Calculated properties

| formula | space group | system | method | remark | result | experimental value |
|---|---|---|---|---|---|---|
| Li2AuIn | F-43m, no. 216 | at 5 GPa | r²SCAN+SOC | - | DOS near EF (about ±0.2 eV) 0.274 states/eV per atom; avg. Fermi velocity vF 11.15 10⁵ m/s | - |
| CrTiHfN3 | P3m1, no. 156 | - | DFT-LDA | - | DOS near EF (about ±0.2 eV) 0.418 states/eV per atom; spin polarisation near the Fermi level 9.40 %; maximum atom-resolved spin moment 2.077 Bohr magnetons | - |
| MnPt4Ni3 | P4mm, no. 99 | - | DFT (PBE) | - | DOS near EF (about ±0.2 eV) 1.420 states/eV per atom; spin polarisation near the Fermi level -32.64 %; maximum atom-resolved spin moment 3.603 Bohr magnetons | - |
| titanium nitride (TiN) | - | - | DFT (PBEsol) | - | DOS near EF (about ±0.2 eV) 0.398 states/eV per atom; avg. Fermi velocity vF 7.440 10⁵ m/s; Hill-averaged shear modulus GH 198.2 GPa; isotropic Young's modulus in the Voigt–Reuss–Hill (VRH) scheme 487.0 GPa; elastic stiffness coefficient c11 635.1 GPa; elastic stiffness coefficient c12 130.9 GPa | shear modulus = 173 GPa (Brillouin scattering), Young's modulus = 350 GPa, C11 = 625 GPa (cubic), C12 = 165 GPa (cubic) |
| TiMoS4 | P-6m2, no. 187 | -3% equibiaxial strain in (0001) | DFT-LDA | doubtful | DOS near EF (about ±0.2 eV) 0.172 states/eV per atom | - |
| Mn6PbGe | P4/mmm, no. 123 | - | DFT (PBEsol) | not the ground state | DOS near EF (about ±0.2 eV) 1.011 states/eV per atom; spin polarisation near the Fermi level -25.99 %; maximum atom-resolved spin moment 2.375 Bohr magnetons | - |
| cobalt monophosphide (CoP) | P-6m2, no. 187 | - | r2SCAN meta-GGA | - | DOS near EF (about ±0.2 eV) 0.710 states/eV per atom; avg. Fermi velocity vF 3.925 10⁵ m/s; total energy with respect to the Pnma structure 265.5 meV/atom | - |
| CoNi | P6_3/mmc, no. 194 | same cell size and shape as CoCu | DFT (PBEsol) | - | DOS near EF (about ±0.2 eV) 1.076 states/eV per atom; avg. Fermi velocity vF 3.184 10⁵ m/s; spin polarisation near the Fermi level -71.15 %; maximum atom-resolved spin moment 1.702 Bohr magnetons | unstrained CoNi (alloy, Fm-3m): ordered moment = 1.8 μB (for Co, neutron diffuse scattering) |
| Ga2TeS | R-3m | - | SCAN | - | DOS near EF (about ±0.2 eV) 0.434 states/eV per atom; avg. Fermi velocity vF 8.338 10⁵ m/s | - |
| NiAs-type SnCu | P63/mmc | +0.5% uniaxial strain along [0001] | r2SCAN meta-GGA | - | DOS near EF (about ±0.2 eV) 0.301 states/eV per atom; avg. Fermi velocity vF 11.67 10⁵ m/s; strain energy Es 0.250 meV/atom; uniaxial stress (tension positive) 0.761 GPa | - |
| Sn3Ge3Si2 | P3m1 | - | DFT (PBE) | - | DOS near EF (about ±0.2 eV) 0.065 states/eV per atom | - |
| CaHfPt2 | Amm2 | - | vdW-DF-C09 | - | DOS near EF (about ±0.2 eV) 0.505 states/eV per atom; avg. Fermi velocity vF 4.549 10⁵ m/s | - |
| ScNi5 | P6/mmm, no. 191 | - | DFT-LDA | - | DOS near EF (about ±0.2 eV) 1.234 states/eV per atom; maximum atom-resolved spin moment 0.000 Bohr magnetons | - |
| Sc3RuC4 | Immm, no. 71 | -3% equibiaxial strain in (001) | DFT (PBEsol) | - | DOS near EF (about ±0.2 eV) 0.337 states/eV per atom; average in-plane stress (σxx + σyy)/2 (tensile > 0) -14.37 GPa | - |
| ScTe2Sb3Se | R3m, no. 160 | - | PBE+D3(BJ) | doubtful | DOS near EF (about ±0.2 eV) 0.166 states/eV per atom | - |
| SnZn3Se4 | P4/mmm, no. 123 | same cell size and shape as SnZn3S4 | rev-vdW-DF2 | doubtful | DOS near EF (about ±0.2 eV) 0.208 states/eV per atom | - |
| ScVPSb | P63mc | at 5 GPa | DFT (PBE) | doubtful | DOS near EF (about ±0.2 eV) 0.300 states/eV per atom | - |
| FeCu4 | R-3m, no. 166 | - | r2SCAN meta-GGA | - | DOS near EF (about ±0.2 eV) 0.465 states/eV per atom; spin polarisation near the Fermi level -37.87 %; maximum atom-resolved spin moment 2.941 Bohr magnetons | - |
| PbHgSe2 | P-6m2, no. 187 | - | rVV10 | - | DOS near EF (about ±0.2 eV) 0.222 states/eV per atom | - |
| NaNiS2 | C2/c | - | DFT (PBEsol) | - | DOS near EF (about ±0.2 eV) 0.608 states/eV per atom | - |
| SbTaAs2F2 | P-6m2 | - | r²SCAN+rVV10 | - | DOS near EF (about ±0.2 eV) 0.251 states/eV per atom | - |
| cubic perovskite SrNbO3 | - | -0.75% equibiaxial strain in (001) | r2SCAN meta-GGA | - | DOS near EF (about ±0.2 eV) 0.244 states/eV per atom | - |
| Pb4GeSn3 | P2, no. 3 | uniaxially strained by +2% along [001], zero transverse strain | DFT (PBEsol) | - | DOS near EF (about ±0.2 eV) 0.186 states/eV per atom; strain energy Es 2.117 meV/atom; uniaxial stress (tension positive) 1.019 GPa | - |
| V3As2Se3 | P-62m, no. 189 | applied [0001]–[1-100] shear of +4.5% | DFT (PBEsol) | not the ground state | DOS near EF (about ±0.2 eV) 0.773 states/eV per atom; spin polarisation near the Fermi level 40.44 %; maximum atom-resolved spin moment 0.966 Bohr magnetons; strain energy Es 1.941 meV/atom; shear stress 0.860 GPa | - |
| InGaNBi | P3m1, no. 156 | applied [11-20]–[1-100] shear of +3.38% | rev-vdW-DF2 | - | DOS near EF (about ±0.2 eV) 0.201 states/eV per atom; avg. Fermi velocity vF 9.478 10⁵ m/s; strain energy Es 2.099 meV/atom; shear stress 0.813 GPa | - |
| BiRuO3 | R3c | +0.75% uniaxial strain along [0001] | DFT (PBEsol) | - | DOS near EF (about ±0.2 eV) 0.701 states/eV per atom | - |
| indium antimonide (InSb) | Fm-3m, no. 225 | same cell size and shape as InAs | r2SCAN meta-GGA | - | DOS near EF (about ±0.2 eV) 0.471 states/eV per atom; avg. Fermi velocity vF 11.11 10⁵ m/s | - |
| CoCuGe2 | Pmn2_1, no. 31 | +1% equibiaxial strain in (100), other strain components zero | r2SCAN meta-GGA | - | DOS near EF (about ±0.2 eV) 0.379 states/eV per atom | - |
| Cd2SeTe | R-3m | +2.4% uniaxial strain along [0001] | revPBE+D3(BJ) | - | DOS near EF (about ±0.2 eV) 0.280 states/eV per atom; avg. Fermi velocity vF 4.985 10⁵ m/s; strain energy Es 2.568 meV/atom; uniaxial stress (tension positive) 1.444 GPa | - |
| ZrSnTe4 | - | 2D sheet | revPBE | - | DOS near EF (about ±0.2 eV) 0.361 states/eV per atom | - |
| Ni2Co3Al3 | P4mm, no. 99 | - | DFT (PBE) | - | DOS near EF (about ±0.2 eV) 0.915 states/eV per atom; spin polarisation near the Fermi level -48.89 %; maximum atom-resolved spin moment 1.195 Bohr magnetons | - |
| ZnCd3O4 | I4mm, no. 107 | - | r²SCAN+rVV10 | - | DOS near EF (about ±0.2 eV) 0.083 states/eV per atom | - |